- Ga<sub>2</sub>NSb (Pmc2<sub>1</sub>), -1.2% axial strain in the [100] direction: HISS calculated E<sub>g</sub> 0.00 eV
- Pb<sub>4</sub>SnTe<sub>5</sub> (I4/mmm): HSE calculated E<sub>g</sub> 0.87 eV; vs observed: Pb0.8Sn0.2Te (alloy, Fm-3m): band gap 0.21 eV (300 K, p-type, electrolyte contact, near-surface region, capacitance-voltage extrapolation)
- Ga5AsSb4 (I-4m2): HSE calculated E<sub>g</sub> 0.69 eV; vs observed: GaAs0.2Sb0.8 (alloy, F-43m): band gap 0.68 eV (polycrystal, 300 K, optical)
- CaO<sub>2</sub> (C2/c), +2% axial strain in the [010] direction: HSE calculated E<sub>g</sub> 5.31 eV
- Ba<sub>2</sub>Cu<sub>2</sub>CoO<sub>2</sub>S<sub>2</sub> (I4/mmm), under 3 GPa: LDA calculated E<sub>g</sub> 0.00 eV
- ordered MgSe<sub>0.2</sub>Te<sub>0.8</sub> (I-4m2), under biaxial strain of -3% in the (001) plane, other dimensions fixed: HSE calculated E<sub>g</sub> 3.21 eV
- FeRh<sub>3</sub>Al<sub>2</sub> (P4/mmm), +1.5% axial strain in the [100] direction: HISS calculated E<sub>g</sub> 0.00 eV
- MgGeO<sub>3</sub> (R32), lattice parameters set to MgSiO<sub>3</sub> values: GGA-PBEsol calculated E<sub>g</sub> 4.00 eV; vs observed: unstrained MgGeO3 (Pbca): optical gap 5.68 eV (polycrystal, 295 K, diffuse reflectance)
- MgScNO (P4/mmm), at 10 GPa: WC calculated E<sub>g</sub> 0.71 eV
- ZrIrBi (F-43m): DD-RSH-CAM calculated E<sub>g</sub> 0.91 eV
- Ga<sub>3</sub>Bi<sub>3</sub>Te<sub>4</sub>Se<sub>2</sub> (P-1): HSE calculated E<sub>g</sub> 0.28 eV
- Al<sub>2</sub>Si<sub>2</sub>O<sub>7</sub> (C2/m): r²SCAN calculated E<sub>g</sub> 6.22 eV
- ZrSi (P2<sub>1</sub>/m): r²SCAN+D3(BJ)+SOC calculated E<sub>g</sub> 0.00 eV; vs observed: ZrSi (phase not stated): band gap 0 eV (metallic, no gap)
- chalcopyrite CuAlTe<sub>2</sub>, +3% isotropic strain within the (100) plane: GGA-PBEsol calculated E<sub>g</sub> 0.92 eV; vs observed: unstrained CuAlTe2 (chalcopyrite, I-42d): band gap 2.06 eV (300 K)
- Cd<sub>3</sub>Mn<sub>3</sub>Se<sub>4</sub>Te<sub>2</sub> (P3m1), lattice parameters set to Mg<sub>3</sub>Mn<sub>3</sub>Se<sub>4</sub>Te<sub>2</sub> values: HSE calculated E<sub>g</sub> 0.80 eV
- ordered MgBr<sub>0.5</sub>I<sub>1.5</sub> (Pm), under uniaxial strain of +3% in the [010] direction, other dimensions fixed: r²SCAN+rVV10 calculated E<sub>g</sub> 4.08 eV
- Ti<sub>2</sub>Bi (I4/mmm), +3% isotropic strain within the (100) plane: r²SCAN calculated E<sub>g</sub> 0.00 eV
- Ba4SbTe2I (I4/mmm): HSE calculated E<sub>g</sub> 1.21 eV
- Li<sub>2</sub>HfCl<sub>6</sub> (R-3): DD-r²SCANH calculated E<sub>g</sub> 7.36 eV
- ordered Mg<sub>0.75</sub>Cd<sub>0.25</sub>O (Cmmm), under 5 GPa: r²SCAN calculated E<sub>g</sub> 3.20 eV
- SrCoRuGe<sub>2</sub> (I-4m2): r²SCAN+rVV10 calculated E<sub>g</sub> 0.00 eV
- Mg<sub>3</sub>Cu<sub>2</sub> (P-3m1), lattice parameters set to Mg<sub>3</sub>Zn<sub>2</sub> values: HSEsol+SOC calculated E<sub>g</sub> 0.00 eV
- BaSnN<sub>2</sub> (P4/nmm): r²SCANh calculated E<sub>g</sub> 0.96 eV
- SnGe (P63mc), +1% uniaxial strain along [0001]: GGA-PBEsol calculated E<sub>g</sub> 0.00 eV